tetragonal BaC2 (I4/mmm) / MS2 / average volume per atom: 22.9 Å³ per atom
CdI2-type germanium diiodide / BLYP (remark: it relaxed far from the starting structure) / average volume per atom: 73.1 Å³ per atom [measured: GeI2 (P-6m2): volume = 32.94 Å³/atom (diffraction)]
face-centered cubic iridium / r²SCAN+rVV10 / magnetic moment: 0.00 Bohr magnetons per atom
post-perovskite CaPtO$_3$ / revTPSS / modulus of elasticity in shear (isotropic): 74.7 GPa / polycrystalline Young's modulus E: 194 GPa / effective isotropic Poisson ratio: 0.298 / single-crystal elastic constant C11: 346 GPa / single-crystal elastic constant C12: 97.4 GPa / single-crystal elastic constant C13: 67.5 GPa
tetragonal Ru2USi2 (No. 139) / revPBE (remark: without LO-TO splitting) / highest optical phonon frequency at Γ: 429 cm⁻¹ [measured: highest zone-centre phonon = 429.1 cm⁻¹ (body-centred tetragonal, single crystal, inelastic neutron scattering)]
β-gallium nitride / r²SCAN+D4 / average volume per atom: 11.3 Å³ per atom [measured: GaN (P63mc): volume = 11.52 Å³/atom (diffraction)]
CeIn$_3$ (Pm-3m) / r²SCAN+D4 / average volume per atom: 25.6 Å³ per atom [measured: volume = 25.80 Å³/atom (diffraction)]
GdAg$_2$ (I4/mmm) / optB86b-vdW / local spin moment on Gd: 6.99 μ_B
iron aluminate spinel / vdW-DF3-opt2 (remark: in its own antiferromagnetic order) / magnetic moment: 0.00 Bohr magnetons per atom
rock-salt titanium nitride / AM05 / magnetic moment: 0.00 Bohr magnetons per atom
francisite (BiCu$_3$O$_2$(SeO$_3$)$_2$Cl) / RPBE / ε$_s$: 21.1
FeI2 (P-3m1) / revPBE (remark: it relaxed far from the starting structure) / magnetic moment: 1.33 Bohr magnetons per atom
geikielite (MgTiO3) (R-3) / r²SCAN+D3 (remark: without LO-TO splitting) / highest optical phonon frequency at Γ: 725 cm⁻¹ [measured: highest zone-centre phonon = 714 cm⁻¹ (powder, 293 K, Raman spectroscopy)]
Mn3Sn (P63/mmc) / OFR2 / average volume per atom: 13.5 Å³ per atom [measured: volume = 15.77 Å³/atom (diffraction)]
sellaite (magnesium fluoride) / MACE-MPA-0 (a learned potential that was trained on PBE), at its own relaxed structure and not DFT's / formation energy: -3.52 eV per atom [measured: formation enthalpy = -3.8839 eV/atom (298 K)]
nickel(II) sulfate (NiSO$_4$) (Cmcm) / PBE0 / local spin moment on Ni: 1.74 μ_B [measured: ordered moment = 2.1 μB (orthorhombic, for Ni, 4.2 K)]
lead sesquioxide (Pb$_2$O$_3$) (P2$_1$/c) / r²SCANh / computed min. direct gap: 2.21 eV
BaMn2Sb2 (I4/mmm) / vdW-DF-cx / cell parameter a: 4.314 angstrom / c-axis lattice parameter: 13.813 angstrom [measured: a = 4.397, c = 14.33 Å (tetragonal ThCr2Si2-type, single crystal, 300 K, single-crystal XRD)]
BiCdO2Cl (P21/m) / r²SCANh / formation energy: -1.37 eV per atom
thiospinel manganese thiochromite / SCAN / magnetic moment: 0.14 Bohr magnetons per atom [measured: saturation moment per atom = 0.1857 μB (powder, 4.2 K, magnetisation)]
gamma-germanium nitride (Fd-3m) / PBE0 / formation energy: 0.03 eV per atom [measured: Ge3N4 (phase not stated): formation enthalpy = -15.7 kcal/mol (298 K)]
yttrium disilicide (YSi$_2$) (P6/mmm) / vdW-DF-cx / average volume per atom: 18.8 Å³ per atom [measured: volume = 17.71 Å³/atom (diffraction)]
Ti3AlC2 (P63/mmc) / DFT (PBEsol) / cell parameter a: 3.050 angstrom / c-axis lattice parameter: 18.502 angstrom [measured: a = 3.07, c = 18.58 Å (polycrystal)]
LiMnPO4 (Pnma) / r2SCAN meta-GGA (remark: in its own antiferromagnetic order) / magnetic moment: 0.00 Bohr magnetons per atom